Calculated properties

A neutral native F interstitial in AgRbSiF6 (space group P312, No. 149) (27-atom simulation cell) was studied in hybrid DFT (HSE06), where its computed widest gap near the Fermi level equals 3.954 eV, its computed gap between filled and empty levels equals 1.733 eV, its net spin moment of the cell equals 1 μB and its largest spin moment on one atom equals 0.320 μB.

A neutral S-on-Te antisite (site 2 of 2) in Pb4SSeTe2 (space group P2/m) (32-atom cell) was studied in M08-HX, where its computed widest gap near the Fermi level equals 3.275 eV and its computed gap between filled and empty levels equals 3.275 eV.

Within BLYP, a neutral Cd monovacancy in CdBaS2 (space group Pnma, No. 62) (32-atom simulation cell) (remark: doubtful: the moment doesn't fit the electron count, so bands are partly filled on this k-mesh) is found to have a computed widest gap near the Fermi level of 2.147 eV and a computed gap between filled and empty levels of 0.000 eV.

Ge at the Cd position in orthorhombic SnCd2O4 (Ge doping level: 6.25%) was studied in MS1, where its computed widest gap near the Fermi level equals 0.763 eV and its computed gap between filled and empty levels equals 0.763 eV.

Within hybrid DFT (HSE06), Tl at the In position in Al4GaIn2P7 (space group Imm2, No. 44) (site fraction 1/4) is found to have a computed widest gap near the Fermi level of 1.968 eV and a computed gap between filled and empty levels of 1.968 eV.

Within hybrid DFT (HSE06), BaLaCuTe3 (space group Pnma) is found to have a computed widest gap near the Fermi level of 1.442 eV and a computed gap between filled and empty levels of 1.442 eV.

Sn at the Ge position in chalcopyrite-type ZnGeP2 (site fraction 1/16) was studied in hybrid DFT (HSE06), where its computed widest gap near the Fermi level equals 1.887 eV and its computed gap between filled and empty levels equals 1.887 eV. When undoped ZnGeP2 (chalcopyrite, I-42d) is measured, the band gap is 2.2 eV (0 K, direct).

H at the O position (site 1 of 2) in ZnCd5O6 (space group C2/m, No. 12) (site fraction 1/18) was studied in hybrid DFT (HSE06), where its computed widest gap near the Fermi level equals 1.612 eV and its computed gap between filled and empty levels equals 0.000 eV. When ZnCd5O6 (alloy, Fm-3m) is measured, the optical gap is 2.88 eV (film, optical absorption).

Within DFT (r2SCAN), BrCl (space group Cmcm) is found to have a computed widest gap near the Fermi level of 1.987 eV and a computed gap between filled and empty levels of 1.987 eV.

Br at the Te position in ZnTe (space group P6_422, No. 181) (site fraction 1/12) was studied in hybrid DFT (HSE06), where its computed widest gap near the Fermi level equals 1.355 eV and its computed gap between filled and empty levels equals 0.000 eV. Measurements on undoped ZnTe (F-43m) find a band gap of 2.26 eV.

Within DFT-PBEsol, Zr substituting for Ti in K2CdTiO4 (space group I-4) (1 in 4) is found to have a computed widest gap near the Fermi level of 2.867 eV and a computed gap between filled and empty levels of 2.867 eV.

In2GaAl3As6 (space group P3m1) was studied in DFT-PBEsol, where its computed widest gap near the Fermi level equals 0.419 eV and its computed gap between filled and empty levels equals 0.419 eV.

Ga at the Zn position in Al2ZnTe4 (space group P-42m, No. 111) (site fraction 1/4) was studied in HISS, where its computed widest gap near the Fermi level equals 1.607 eV and its computed gap between filled and empty levels equals 0.000 eV.

A neutral Br antisite on the Cl site in SrClBr (space group P4/nmm, No. 129) (24-atom simulation cell) was studied in vdW-DF3-opt1, where its computed widest gap near the Fermi level equals 4.195 eV and its computed gap between filled and empty levels equals 4.195 eV.

Ge substituting for Cd in wurtzite CdS (space group P63mc) (1 in 18) was studied in HSEsol, where its computed widest gap near the Fermi level equals 1.421 eV and its computed gap between filled and empty levels equals 1.421 eV. Measurements on undoped CdS (hexagonal, P63mc) find a band gap of 2.42 eV.

Within r2SCAN+D3(BJ), Se at the O position (site 5 of 6) in Ti4Bi2O11 (space group P-1, No. 2) (site fraction 1/22) is found to have a computed widest gap near the Fermi level of 2.338 eV and a computed gap between filled and empty levels of 2.338 eV. In experiments on undoped Ti4Bi2O11 (monoclinic, C2/c), the optical gap is 3.24 eV (powder, UV-Vis diffuse reflectance).

Within GW (G0W0@HSE06), CaB2SiO6 (space group R-3) is found to have a computed widest gap near the Fermi level of 9.231 eV and a computed gap between filled and empty levels of 9.231 eV.

Within r2SCAN+rVV10, neutral H in an interstitial position in eldfellite (FeNaS2O8) (36-atom simulation cell) (remark: not the ground state) is found to have a computed widest gap near the Fermi level of 1.555 eV and a computed gap between filled and empty levels of 0.000 eV.

FeMgLiO3 (space group C2, No. 5) was studied in DFT (r2SCAN), where its computed widest gap near the Fermi level equals 1.538 eV and its computed gap between filled and empty levels equals 1.538 eV.

Within r2SCAN+D3(BJ)-ATM, Zr at the Al position (site 2 of 2) in Al2CaO4 (space group P2_1/m, No. 11) (site fraction 1/8) is found to have a computed widest gap near the Fermi level of 4.506 eV and a computed gap between filled and empty levels of 0.442 eV.

ordered Mg0.125Cd0.875O (space group P3m1, No. 156) was studied in HISS, where its computed widest gap near the Fermi level equals 2.236 eV and its computed gap between filled and empty levels equals 2.236 eV.

Within OFR2, LiH2AsOF6 (space group Imma, No. 74) is found to have a computed widest gap near the Fermi level of 5.081 eV and a computed gap between filled and empty levels of 5.081 eV.

Within r2SCAN+D3(BJ)-ATM, a neutral native Al interstitial in Al2Se3 (space group P3m1, No. 156) (45-atom simulation cell) is found to have a computed widest gap near the Fermi level of 0.990 eV and a computed gap between filled and empty levels of 0.000 eV. As measured, undoped Al2Se3 (defect wurtzite, P63mc) has a band gap of 3.1 eV (300 K).

KIrS2 (space group R-3m) was studied in GW (G0W0@r2SCAN), where its computed widest gap near the Fermi level equals 2.102 eV and its computed gap between filled and empty levels equals 2.102 eV.

Within hybrid DFT (HSE06), a neutral Al vacancy (site 1 of 7) in Al7P3As4 (space group R3m) (56-atom cell) (remark: doubtful: the moment doesn't fit the electron count, so bands are partly filled on this k-mesh) is found to have a computed widest gap near the Fermi level of 0.746 eV, a computed gap between filled and empty levels of 0.000 eV, a net spin moment of the cell of 1.5 μB and a largest spin moment on one atom of 0.412 μB.

A neutral P vacancy in Na2Li2SrP2 (space group R-3m) (49-atom cell) was studied in DFT-PBEsol (remark: doubtful), where its computed widest gap near the Fermi level equals 0.674 eV.

Nb at the Cd position in hexagonal CdSe (Nb doping level: 25%) was studied in hybrid DFT (HSE06) (remark: doubtful: the moment doesn't fit the electron count, so bands are partly filled on this k-mesh), where its computed widest gap near the Fermi level equals 0.765 eV, its computed gap between filled and empty levels equals 0.000 eV, its net spin moment of the cell equals 2.25 μB and its largest spin moment on one atom equals 1.612 μB. Experiment gives undoped CdSe (hexagonal, P63mc) a band gap of 1.75 eV.

thortveitite-type In2Si2O7 was studied in DD-RSH-CAM, where its computed widest gap near the Fermi level equals 6.403 eV and its computed gap between filled and empty levels equals 6.403 eV.

Neutral H in an interstitial position in ordered Ga0.375Al0.625P (space group Amm2, No. 38) (32-atom simulation cell) was studied in hybrid DFT (HSE06), where its computed widest gap near the Fermi level equals 1.343 eV and its computed gap between filled and empty levels equals 0.000 eV.

Within DFT (LDA), FeKO2 (space group I-42d, No. 122) is found to have a computed widest gap near the Fermi level of 1.563 eV and a computed gap between filled and empty levels of 1.563 eV.

V2HfBaO8 (space group P-3m1, No. 164) was studied in MS0, where its computed widest gap near the Fermi level equals 3.546 eV and its computed gap between filled and empty levels equals 3.546 eV.

Within hybrid DFT (HSE06), K substituting for Na in Na2AgP (space group Cmcm) (1 in 16) is found to have a computed widest gap near the Fermi level of 1.274 eV and a computed gap between filled and empty levels of 1.274 eV.